Fe$_{5}$Co$_{3}$ (R32); PET-OMat-S (machine-learned potential); volume per atom: 11.6 Å3/atom
delta-AuSn; GGA-PBEsol; volume per atom: 22.6 Å3/atom; vs lab value: volume = 22.35 Å³/atom (diffraction)